First-principles data

r2SCAN50+SOC gives SnPbMg2SeTe3 [Pm] a computed Eg of 3.13 eV. HSE06 gives Si7C [#25] (-1.6% uniaxial strain along [100]) an average volume per atom of 17.0 A^3/atom. r2SCAN gives MgAg2SnSSe3 [#8] an average volume per atom of 26.5 A^3/atom. r2SCAN gives B3GaP4 [P3m1] an a of 3.337 Å, a unit cell dimension c of 11.28 Å, a theoretical density of 3.452 g/cm^3 and an average nearest-neighbour interatomic distance of 2.018 Å. vdW-DF3-opt2 gives Ca2HfZrSbP3 [#6] (-1% biaxial strain in the (001) plane) a computed Eg of 0.00 eV. HISS gives Sr3VO4 [#13] (remark: doubtful) a hole conductivity effective mass (directional harmonic mean) of 4.048 m₀. HSE12 gives GaAl2B2N5 [#44] a computed Eg of 4.22 eV. PET-OMAD-S (machine-learned potential) predicts that ordered Sc0.5In0.5N [#59] has a compression modulus of 177 GPa. HSE06 predicts that W3Nb [#40] has a computed Eg of 0.00 eV. PBEsol predicts that CsBeAs [#187] has a computed Eg^dir of 0.945 eV. PBEsol predicts that CaCo2O6 [#162] (+1.5% uniaxial strain along [11-20]) has a N(E) within ~0.2 eV of EF of 0.547 states/eV per atom, a spin polarisation near the Fermi level of -93.68 %, a largest single-site spin moment (m_max) of 1.121 μ_B, an E_strained − E_unstrained of 1.258 meV per atom and a uniaxial stress σ (positive in tension) of 2.476 GPa. HSE06 gives CuIn2AsSe2 [#119] (-1.5% biaxial strain in the (001) plane) a computed Eg of 0.57 eV. PBEsol predicts that RbK2TlBr4 [P2/m] (+3.6% biaxial strain in the (001) plane, other dimensions held) has a wavenumber of the lowest-lying optical phonon at the Brillouin zone centre (negative if imaginary) of 26.47 cm-1, an average high-frequency dielectric constant of 2.962 and a zero-frequency electronic refractive index (directional average) of 1.721. In the lab, Ge (Fd-3m) shows a highest zone-centre phonon of 301 cm⁻¹ (Raman spectroscopy). r2SCAN gives 4H-Ge (started as P63/mmc) (remark: without LO-TO splitting) a highest Γ-point phonon frequency of 297 cm-1. r2SCAN predicts that CaHfGeO5 [#15] (+1% biaxial strain in the (001) plane) has a d_max from Ca to its first coordination shell of 2.759 Å and an εzz (z normal to the (001) plane) of -0.735 %. GW (G0W0@PBEsol) predicts that ZnBi2TiO6 [R3] has a computed Eg^dir of 4.102 eV. r2SCAN gives Cs3KAu2As2 [Pm] a mean interatomic distance between arsenic and its 2 nearest neighbouring atoms of 2.500 Å. PBEsol+DMFT predicts that LiRhTe2 [#164] has a computed Eg of 0.00 eV. MACE-MPA-0 (machine-learned potential) predicts that YGaGe2 [P4/mmm] has a wavenumber of the lowest-lying optical phonon at the Brillouin zone centre (negative if imaginary) of -43.54 cm-1. PBEsol gives YSeF [#129] (remark: doubtful) an average high-frequency dielectric constant of 7.249 and a zero-frequency electronic refractive index (directional average) of 2.692. HSE12s predicts that V3In [#65] has an average volume per atom of 15.2 A^3/atom. HSE06 gives WNi4 [I4/m] (-2.4% uniaxial strain along [110]) a N(E) within ~0.2 eV of EF of 0.532 states/eV per atom, an E_strained − E_unstrained of 4.960 meV per atom and a uniaxial stress σ (positive in tension) of -5.731 GPa. PET-OMat-S (machine-learned potential) predicts that ordered ZnS0.6Te0.4 [#44] has an average volume per atom of 23.6 A^3/atom. SOGGA11 gives Ni4InSb [#12] (on the lattice of Ni4AgSb) a computed Eg of 0.00 eV.